Simulation summary

- AgAuTe [C2/m]: PET-OMat-S (machine-learned potential) (remark: doubtful: it relaxed to a cell whose proportions differ from the given one's by over 8%) bulk modulus 20 GPa
- Pt$_2$Pd$_8$Bi [No. 12], (100) surface, 13.8 Å film: HSE06 (remark: doubtful: it includes the strain energy of another functional's geometry) surface energy 1.85 J/m2
- Rb$_2$NiS$_2$ [No. 71], (100) surface, 10.3 Å film: PBEsol surface energy 0.70 J/m2
- Ni$_4$Al [No. 87]: rVV10 theoretical band gap 0.00 eV
- LiRuF$_6$ [No. 149], neutral helium interstitial defect, 24-atom cell, from the pure elements: r²SCAN defect formation energy 0.66 eV
- ordered SnGe$_{1.5}$Si$_{0.5}$C [No. 6]: HSE06 (remark: doubtful: it includes the strain energy of another functional's geometry) energy of mixing from Ge5SiC2 and Sn5SiC2 in the Pm structure 11.40 meV/atom
- MnSb$_4$Se$_7$ [No. 12]: PBEsol (remark: not the ground state) largest spin moment on one atom 4.215 μB
- WPd5Cu4 [P4/mmm], (110) surface, 5.9 Å film: r²SCAN work function 4.87 eV
- Ba$_2$In$_2$Bi$_2$P [No. 12]: r²SCAN+D3(BJ) density of states within about 0.2 eV of the Fermi level 0.257 states/eV per atom
- In2Si2O7 [C2/m], C substituting for O (site 3 of 3), 1 in 28: LDA net spin moment of the cell 2 μB, largest spin moment on one atom 1.450 μB
- In4N3As [P3m1], neutral In vacancy (site 2 of 4), 32-atom cell, from the pure elements: optB88-vdW (remark: doubtful: it includes the strain energy of another functional's geometry) defect formation energy 3.05 eV
- ScPtIn2 [Cmcm]: HSE06 (remark: doubtful: it includes the strain energy of another functional's geometry) energy of formation -0.80 eV/atom
- Ga$_6$AlP$_3$As$_4$ [No. 8]: DD-PBE0 theoretical widest gap near the Fermi level 1.577 eV, theoretical gap between filled and empty levels 1.577 eV
- Ag$_2$In$_5$ [No. 139], indium-site germanium (site 2 of 3), 1 in 25: LDA (remark: doubtful: it includes the strain energy of another functional's geometry) substitution energy 0.39 eV
- KPb$_2$C$_2$O$_6$F [No. 194]: TASK theoretical smallest direct gap 4.769 eV; vs experimental value: band gap 3.9 eV (UV-vis absorption edge)
- Ga$_2$SiSe [No. 122], (110) surface, 6.0 Å film: LDA (remark: doubtful: it includes the strain energy of another functional's geometry) surface energy 0.82 J/m2
- ordered Ba$_2$As$_{0.5}$P$_{0.5}$ [No. 123], (101) surface, 13.2 Å film: r²SCAN mean distance to the nearest neighbour 3.304 Å, distance between the film's outermost nuclei 11.37 Å, shortest distance between two atoms 3.263 Å
- ordered YNi$_2$Sn$_{0.5}$Ge$_{1.5}$ [No. 115], neutral germanium-on-nickel antisite (site 2 of 3), 30-atom cell: PBEsol density of states within about 0.4 eV of the Fermi level 0.477 states/eV per atom
- IrNi$_5$ [No. 8], (010) surface, 7.6 Å film: vdW-DF work function 4.37 eV
- potassium manganese chloride (KMnCl$_3$) [No. 127], (100) surface, 3.4 Å film: PET-OMat-S (machine-learned potential) (remark: not the ground state) surface energy 0.17 J/m2
- TiNi$_2$Si$_3$ [No. 139], (101) surface, 3.7 Å film: optPBE-vdW (remark: doubtful: it includes the strain energy of another functional's geometry) surface energy 1.90 J/m2
- Ca$_3$ScCu$_3$Au [No. 139]: SevenNet-0 (machine-learned potential) volume 21.5 Å³/atom
- SrSnS$_3$ [No. 148]: HSEsol theoretical smallest direct gap 2.701 eV
- CaMg$_4$Rh [No. 51], magnesium-site silver (6-fold site), 1 in 16: LDA substitution energy 0.01 eV
- VMo [No. 221], (110) surface, 8.6 Å film: LDA (VWN) (remark: doubtful: it includes the strain energy of another functional's geometry) surface energy 3.10 J/m2
- V3Co [Pm-3n], Nb substituting for Co, 1 in 8: r²SCAN lattice constant a 4.653 Å, mean distance from the doped site to its 12 nearest neighbours 2.668 Å, change in volume per atom 2.470 %
- HfTa$_2$C$_2$ [No. 71], neutral tantalum-on-hafnium antisite, 35-atom cell: HSE06 density of states within about 0.4 eV of the Fermi level 0.260 states/eV per atom
- FeCoNi$_3$ [No. 63], (001) surface, 6.9 Å film: BEEF-vdW (remark: doubtful: it includes the strain energy of another functional's geometry) surface energy 2.32 J/m2
- Cr3Si-type triniobium aluminide, aluminum-site iridium, 1 in 8: r²SCAN density of states within about 0.4 eV of the Fermi level 1.070 states/eV per atom
- Y$_3$Zn [No. 123], zinc-site gallium, 1 in 8: PBEsol density of states within about 0.4 eV of the Fermi level 1.230 states/eV per atom
- Ca$_6$Mg$_5$Al [No. 12], magnesium-site tin (site 1 of 3), 1 in 10: rev-vdW-DF2 (remark: doubtful: it includes the strain energy of another functional's geometry) substitution energy -1.40 eV
- Ti$_6$Al$_2$C [No. 225]: PBEsol+DMFT largest lasting moment of a d shell in the paramagnet 0.268 μB, largest instantaneous moment of a d shell 1.634 μB, mass enhancement of the quasiparticles 1.227